Computed values

crystal; symmetry; method; remark; ΔEf [eV/atom]; experiment
γ-silicon nitride; Fd-3m; DFT-HSE06; doubtful: it includes the strain energy of another functional's geometry; -1.1; formation enthalpy = -776 kJ/mol (powder, oxide melt drop solution calorimetry)